According to DFT (r2SCAN), ZrTiNi2Ge2 (P-4m2) has a density of 7.04 g/cm³, an energy above competing phases of 21 meV/atom and a cohesive energy of 5.35 eV/atom.

At the DFT (r2SCAN) level, MgBe2N2 (P-3m1) shows a computed band gap of 4.78 eV.

At the r²SCAN+rVV10 level, BaIn2Al4Se8 (P422) shows a net moment of 0.00 μB/atom.

According to hybrid DFT (HSE06), Mg31TiIrV15O72 (P3) has a computed band gap of 2.16 eV.

According to DFT (r2SCAN), the TiFe5Si2(112) surface (P4/mmm) has a surface energy of 2.31 J/m2.

At the DFT (r2SCAN) level, Ni3InAs (Pbcm) shows a shear modulus of 40 GPa and a Young's modulus of 110 GPa.

According to DFT (r2SCAN), Mg5O4Te (Cmcm) has a shear modulus of 23 GPa and a Young's modulus of 58 GPa.

At the DFT (r2SCAN) level, the Cu15O8(10-11) surface (R-3m) (slab: large) shows an adsorption energy of H by r2SCAN of -0.60 eV, an adsorption energy of S by r2SCAN of -0.52 eV and an adsorption energy of H less that of S by r2SCAN of -0.08 eV.

According to DFT (r2SCAN), Li2PtAl2 (R-3m) has a volume of 14.3 Å³/atom.

According to r²SCAN+rVV10, In31NbSe32 (R3m) (remark: the magnetic order is undecided) has a net moment of 0.03 μB/atom.

According to r²SCAN+rVV10, TiS2 (titanium disulfide) (C2/m) has a density of 2.99 g/cm³, an energy above competing phases of 33 meV/atom, a cohesive energy of 5.17 eV/atom and a states at Fermi level of 0.01 per eV per atom. As measured, TiS2 (C6, P-3m1) has a density of 3.27 g/cm³. As measured, TiS2 (CdI2 type, P-3m1) has a cohesive energy of 326.2 kcal/mol, or 4.715 eV per atom.

At the DFT (r2SCAN) level, Li2C2 (lithium carbide) (Immm) shows a density of 1.35 g/cm³, an energy above competing phases of 11 meV/atom and a cohesive energy of 4.67 eV/atom. Experiment gives Li2C2 (Immm) a density of 1.31 g/cm³ (orthorhombic, X-ray).

At the DD-r²SCANH with spin-orbit coupling level, LiTaTeO6 (P42nm) shows a computed band gap of 5.09 eV.

According to hybrid DFT (HSE06), Ga2Al4O9 (P3c1) has a computed band gap of 6.49 eV.

According to DFT (r2SCAN), Pd3Al4 (Cmmm) has a computed band gap of 0.00 eV.

At the DFT (r2SCAN) level, BaNb2WO6 (Amm2) (non-spin-polarized) shows a volume of 14.6 Å³/atom.

At the DFT (r2SCAN) level, ScHfAu2N (P3m1) shows an energy of formation of -1.08 eV/atom.

At the hybrid DFT (HSE06) level, LiBaPdAlS4 (I-4) shows an energy of formation of -1.37 eV/atom.

At the RPBE level, Ni2Ga2Al (P-3m1) (slab: large) (remark: −0.24 eV and −0.25 eV on other faces) shows an adsorption energy of H by RPBE of 0.06 eV.

According to r²SCAN+rVV10, a neutral tellurium vacancy in Td-tungsten ditelluride (Te-rich) has a defect formation energy of 2.28 eV.

At the r²SCAN+rVV10 level, Hf2SeS3 (P-3m1) shows a density of 6.37 g/cm³, an energy above competing phases of 3 meV/atom and a cohesive energy of 5.97 eV/atom.

At the DFT (r2SCAN) level, Y7ThB16 (P6/mmm) shows an energy of formation of -0.59 eV/atom.

At the r²SCAN+rVV10 level, Ca3BiI3 (Pmmm) shows a shear modulus of 15 GPa and a Young's modulus of 38 GPa.

According to DFT (r2SCAN), the MoGeSi(100) surface (Pnma) has a work function of 4.90 eV.

At the DFT (r2SCAN) level, ThCr2Si2-type YIr2Si2 shows a volume of 16.4 Å³/atom. In experiments on YIr2Si2 (P4/nmm), the volume is 16.12 Å³/atom (293 K, diffraction).

At the hybrid DFT (HSE06) level, NdTmO2Te (I4mm) (remark: 4f levels left out) shows a computed least direct gap of 2.94 eV and a computed band gap with spin-orbit coupling of 1.85 eV.

At the DFT (r2SCAN) level, Zr3AlSi5 (Cmcm) shows a density of 4.80 g/cm³, an energy above competing phases of 10 meV/atom, a cohesive energy of 5.54 eV/atom and a states at Fermi level of 0.21 per eV per atom.

According to r²SCAN+rVV10, AgPbBiO2Te (P4/nmm) has a density of 9.26 g/cm³, an energy above competing phases of 16 meV/atom and a cohesive energy of 3.70 eV/atom.

At the DFT (r2SCAN) level, Mo8AlSi15 (P4mm) shows a volume of 13.4 Å³/atom.

At the DFT (r2SCAN) level, the Ta4MnSi3(101) surface (I4/mcm) shows a work function of 4.27 eV.

At the DFT (r2SCAN) level, PrTaO4 (praseodymium orthotantalate) (P21/c) shows a shear modulus of 48 GPa and a Young's modulus of 130 GPa.

According to DFT (r2SCAN), the (10-1) surface of Lu2Hf3 (P21/m) has a surface energy of 1.48 J/m2.